Calculated properties

orthorhombic MnLiGeF7 in Pnn2
functional: r2SCAN+rVV10
density: 3.91 g/cm³
cohesive energy: 4.41 eV/atom

tetragonal CuKBr2Cl in I4/mcm
functional: r2SCAN+rVV10
density: 3.93 g/cm³
cohesive energy: 3.02 eV/atom
states at Fermi level: 0.18 per eV per atom

Y7Fe14Co8C in Fm-3m
functional: r²SCAN
formation energy: -0.09 eV per atom

hexagonal MnTl3O4 in P63
functional: r2SCAN+U
largest atomic moment: 1.56 μB
magnetisation: 0.14 T
lead of parallel spins over the best other order: 1 meV per magnetic atom

monoclinic V6Ge2C in C2/m
functional: r²SCAN
net magnetic moment: 0.00 μB per atom

NaAgHfF6 in P-6
functional: r²SCAN
net magnetic moment: 0.00 μB per atom

CaCO3 in P321
functional: r²SCAN
volume: 12.3 Å³ per atom
experiment: CaCO3 (R-3c): volume = 12.20 Å³/atom (diffraction)

CsLiHgSe2 in I-4m2
functional: G0W0 with spin-orbit coupling
computed band gap: 2.08 eV

orthorhombic SnNi5SrP2 in Cmcm
functional: r²SCAN
formation energy: -0.60 eV per atom

monoclinic ZrBeN2 in P21/c
functional: PBE
volume: 11.7 Å³ per atom

monoclinic Fe3CoO6 in Cm
functional: r2SCAN+U
density: 4.89 g/cm³
energy above competing phases: 62 meV/atom

monoclinic IrTlOCl4 in C2/m
functional: vdW-DF3-opt2
exfoliation energy: 18.7 meV/Å²
depth of a free layer's highest filled level below the vacuum's: 6.86 eV
net moment of a free layer: 0 μB per nm²
computed excess of a free layer's band gap over the crystal's: 0.00 eV
step in the vacuum level across a free layer: 0.00 eV

B1 LiF, gap: HSE06
functional: the Bethe-Salpeter equation (on r2SCAN's bands, from HSE06's gap)
photon energy of the first bright exciton (counted from HSE06's gap): 9.33 eV

orthorhombic BeNaP in Pnma
functional: LAK
density: 2.38 g/cm³
energy above competing phases: 146 meV/atom

cubic PtCs2F6 in Fm-3m
functional: HSE06
computed band gap: 5.14 eV

tetragonal Tc2MoWK4O12 in I41/amd
functional: r2SCAN+rVV10
formation energy: -2.16 eV per atom